- nickel cobalt oxide (I4_1/amd), Al_Ni defect, 1 out of 4: vdW-DF (remark: doubtful: it includes the strain energy of another functional's geometry) substitution energy -4.59 eV
- Sr2IrAuIn4 (Amm2), V_Ir^0 defect, 32-atom simulation cell: vdW-DF3-opt2 D(E) averaged from about 0.4 eV below to about 0.4 eV above EF 0.481 states/eV per atom
- Sn3Te2S2 (C2/m): DFT (LDA) D(E) averaged from about 0.2 eV below to about 0.2 eV above EF 0.400 states/eV per atom
- BaNb4O6 (P4/mmm), Sr_Ba defect, 1 out of 4: DFT (r2SCAN) substitution energy 0.29 eV
- La3Pd6Zn2Al, (10-10) film, about 10 Å thick (on the ordered crystal's own axes), with Sc for the outermost La: DFT (PBEsol) (remark: doubtful: the cells may differ in a second way, such as a distortion that only some of them made, so their differences needn't come from the stated change) D(E) averaged from about 0.2 eV below to about 0.2 eV above EF 0.488 states/eV per atom
- YFe2Ge2 (I4/mmm), (100) slab, 5.9 Å thick layer: hybrid DFT (HSE06) (remark: doubtful) work function 4.15 eV
- Pt9AgCu2 (P4/mmm), Ag_Pt^0 defect (site 4 of 4), 48 atoms per supercell, pure elements as reference: DFT (r2SCAN) formation energy 0.34 eV
- Cs2SrZn2S4 (C2/m), (010) surface, 8.1 Å film: HISS (remark: doubtful: it includes the strain energy of another functional's geometry) surface energy per unit area 0.52 J m⁻²
- TaTi2Sn2Se10 (P3m1), As_Se defect (site 9 of 10), 1 out of 30: TM D(E) averaged from about 0.4 eV below to about 0.4 eV above EF 0.373 states/eV per atom
- YNbO4 (P2/c): PBE0 calculated width of the largest electronic gap close to EF 5.850 eV, calculated gap between the highest occupied and lowest unoccupied levels 5.850 eV [experiment: YNbO4 (C2/c): optical gap 4.4 eV (luminescence excitation spectrum)]
- HfTe4 (P4/mcc), (110) slab, 9.2 Å thick layer: r2SCAN+rVV10 ionization potential (IP) 4.96 eV
- Ti3Ni3GeSi2 (P-62m): DFT (PBEsol) K0 182 GPa
- SmScO3 (Pnma): DFT (r2SCAN) volume 12.7 A^3/atom [experiment: volume 12.70 Å³/atom (diffraction)]
- Co4Pt3 (I4/mmm): DFT (PBEsol) wavenumber of the lowest-lying optical phonon at the Brillouin zone centre (negative if imaginary) 66.82 1/cm
- Pt5PdAg2 (C2/m), Pd_Ag^0 defect, 32-atom simulation cell: DFT (r2SCAN) D(E) averaged from about 0.4 eV below to about 0.4 eV above EF 1.172 states/eV per atom
- La2Pd4AuSb3 (C222), Bi substituting for Sb (4-fold site), 1 in 9: DFT (r2SCAN) unit-cell parameter a 6.483 Å, cell parameter along the b axis 6.539 Å, lattice constant c 10.62 Å, ⟨dNN⟩ (dopant site, 4-fold coordination) 2.764 Å, volume change per atom 0.623 %
- Y5InTe4, (001)-cut slab, thickness: approx. 9 Å, indexing: ordered cell, substitution: Al for outermost In: hybrid DFT (HSE06) calculated energy gap 0.00 eV
- IrNi2Sb6 (P-31m), (10-11) slab, 11.3 Å thick layer: DFT (r2SCAN) work function 4.70 eV
- Zr4FeCu3 (P4/mmm): DFT (PBEsol) D(E) averaged from about 0.4 eV below to about 0.4 eV above EF 1.008 states/eV per atom, spin polarization near the Fermi level 4.79 %, maximum atom-resolved spin moment 0.794 μB
- TaWS2Se2, As_Se defect (next to 1 Ta and 2 W) in a sheet, 1 out of 12: rMS-RPBEl (remark: doubtful) work function 5.59 eV
- CaTl2Br4 (C2/m), (100) surface, 12.2 Å film: DFT (r2SCAN) electron affinity χ 2.68 eV
- Cs2IrFCl5 (I4mm), F_i^0 defect, 36-atom simulation cell: DFT (r2SCAN) net μ_spin per cell 2.993 μB, maximum atom-resolved spin moment 0.562 μB
- CoSiGe (P4/nmm): PBEsol+DMFT largest screened d-shell local moment in the paramagnetic phase 0.044 μB, max. instantaneous d moment 1.297 μB, quasiparticle mass renormalisation 1.140
- Ti3RuPd4 (P4/mmm), (110) surface, 11.2 Å film: r2SCAN+D3(BJ) D(E) averaged from about 0.2 eV below to about 0.2 eV above EF 0.668 states/eV per atom